Calculated properties

Q: What does DFT-r2SCAN give for As substituting for N in rock-salt HfN (Fm-3m) (1 in 27) (remark: doubtful)?
A: The substitution energy is 5.23 eV.

Task: estimate the DFT-PBEsol result for PdMoV$_2$ (P4/mmm).
Answer: minimum optical phonon frequency ω$_{min}$ at the Γ point (imaginary modes negative) 138.8 cm-1

Q: What does DFT-HSE06 give for Al$_3$Cu$_2$RhZr$_3$ (P$\bar{6}$2m)?
A: The bulk modulus B is 135 GPa.

Task: estimate the r²SCAN+SOC result for the (010) surface of Ca$_3$Sr$_2$Ba$_2$ (P$\bar{1}$) (slab thickness = 17.0 Å).
Answer: DOS within ~0.2 eV of E$_F$ 1.395 states/eV per atom

Q: What does PBEsol+D3(BJ) give for a sheet of As$_2$Se$_3$?
A: The calculated widest band gap in the vicinity of the Fermi level is 0.568 eV and the calculated gap between the highest occupied and lowest unoccupied levels is 0.568 eV.

In experiments on BiS2 (C2/m), the band gap is 1.1 eV (monoclinic high-pressure phase, powder, UV-Vis-NIR spectroscopy).
Task: estimate the HSE06+D3(BJ) result for BiS2 (C2/m).
Answer: calculated widest band gap in the vicinity of the Fermi level 1.710 eV and calculated gap between the highest occupied and lowest unoccupied levels 1.710 eV

Task: estimate the WC result for Ag$_3$AsO$_4$ (P$\bar{4}$3n).
Answer: DOS within ~0.4 eV of E$_F$ 0.320 states/eV per atom

Task: estimate the DFT-HSE06 result for Ba3SiO (I4/mcm).
Answer: formation enthalpy -1.29 eV/atom

Q: What does DFT-PBEsol give for Cl substituting for S in a sheet of Mo2SSe2Te (1 in 6) (remark: doubtful: the cell isn't fully relaxed)?
A: The WF is 4.00 eV.

Task: estimate the DFT-r2SCAN result for a neutral missing silicon atom (site 1 of 10) in SnSi$_5$ (P1) (36 atoms per supercell).
Answer: calculated gap between the highest occupied and lowest unoccupied levels 0.000 eV

Q: What does DFT-PBEsol give for the (10$\bar{1}$0) surface of CoV$_2$BaO$_8$ (P$\bar{3}$) (slab thickness = 4.5 Å)?
A: The EA is 6.81 eV.

Task: estimate the DFT-r2SCAN result for CoCrB (Fmmm).
Answer: DOS within ~0.2 eV of E$_F$ 0.627 states/eV per atom, electron spin polarization in an energy window around E$_F$ -25.71 % and maximum site-projected spin moment 1.382 Bohr magnetons

Q: What does DFT-HSE06 give for the (010) surface of Ga2AlAsSe3 (Cm) (5.8 Å film) (remark: doubtful: the cell's symmetry or starting geometry may have kept it from a lower structure)?
A: The surface energy per unit area is 0.50 J m⁻².

Q: What does r²SCAN+D3(BJ) give for a phosphorus dopant on an oxygen site (1-fold site) in TiBi$_2$O$_5$ (Cmc2$_1$) (1 in every 20 substituted) (remark: doubtful)?
A: The calculated widest band gap in the vicinity of the Fermi level is 1.341 eV.

Task: estimate the DFT-PBEsol result for Zn2OS (I-42d).
Answer: stiffness matrix element C13 93.82 GPa, stiffness matrix element C33 136.8 GPa, stiffness matrix element C44 57.93 GPa, Poisson's ratio (Voigt–Reuss–Hill average) 0.345, longitudinal acoustic velocity (polycrystalline average) 5.615 km s⁻¹ and transverse acoustic velocity v$_T$ in polycrystalline form 2.731 km s⁻¹

Q: What does DFT-PBEsol give for TaFeO$_4$ (C2/m)?
A: The net magnetic moment μ is 0.83 Bohr magnetons per atom.